trigonal Gd1 O6 Ta1 Ti1 in P312, no. 149 by r2SCAN+U => bulk modulus 164 GPa
trigonal Au1 Pt2 in P-3m1, no. 164 by DFT-r2SCAN => bulk modulus 229 GPa
Mg3Ag2 in I4/mmm by r2SCAN+rVV10 => bulk modulus 63 GPa
monoclinic Ca1 Mg3 O12 Si4 in C2, no. 5 by DFT-r2SCAN => bulk modulus 104 GPa
rhombohedral Se2 Y3 in R-3m, no. 166 by r2SCAN+rVV10 => bulk modulus 69 GPa
cubic Al7 Ni3 in Im-3m, no. 229 by DFT-r2SCAN => bulk modulus 126 GPa
hexagonal NiTe by r2SCAN+rVV10 => bulk modulus 112 GPa [experimental value: bulk modulus 103 GPa]
orthorhombic Be1 Mo1 in Cmcm, no. 63 by DFT-r2SCAN => bulk modulus 223 GPa
orthorhombic Cu1 P1 S1 in Pnma, no. 62 by r2SCAN+rVV10 => bulk modulus 93 GPa
Cs2PSe5 in P-1 by r2SCAN+rVV10 => bulk modulus 14 GPa
rhombohedral C2 N3 Ti8 in R-3m, no. 166 by DFT-r2SCAN => bulk modulus 199 GPa
Er6MnTe2 in P-62m by DFT-r2SCAN => bulk modulus 59 GPa
LiPd7 in Fm-3m by DFT-r2SCAN => bulk modulus 161 GPa
hexagonal La1 Nb1 Si3 in P63/mmc, no. 194 by DFT-PBEsol => bulk modulus 124 GPa
Sc2Ni3Si in R-3m by DFT-r2SCAN => bulk modulus 157 GPa
ZrTe in P-6m2 by DFT-r2SCAN => bulk modulus 100 GPa
lead-tin yellow type I (Pb2SnO4) in P42/mbc, no. 135 by DFT-r2SCAN => bulk modulus 58 GPa [experimental value: Pb2SnO4 (orthorhombic ambient phase, Pbam): bulk modulus 36 GPa (high-pressure powder X-ray diffraction)]
monoclinic Gd4 Te7 in P2, no. 3 by r2SCAN+rVV10 => bulk modulus 58 GPa
monoclinic B1 Fe1 Si1 in C2/m, no. 12 by DFT-r2SCAN => bulk modulus 212 GPa
rock-salt HfN in Fm-3m, no. 225 by DFT-r2SCAN => bulk modulus 284 GPa [experimental value: bulk modulus 260 GPa]
zircon TbVO4 by DFT-r2SCAN => bulk modulus 143 GPa [experimental value: bulk modulus 122 GPa (zircon, powder, 300 K, high-pressure synchrotron XRD)]
B2 NiSi in Pm-3m, no. 221 by DFT-r2SCAN => bulk modulus 201 GPa [experimental value: NiSi (Pnma): bulk modulus 165 GPa (powder, 300 K, synchrotron X-ray diffraction in a diamond anvil cell)]
tetragonal Bi1 Ga2 P1 in I-42d, no. 122 by DFT-r2SCAN => bulk modulus 61 GPa
rhombohedral Bi2 Mg1 Te4 in R-3m, no. 166 by r2SCAN+rVV10 => bulk modulus 32 GPa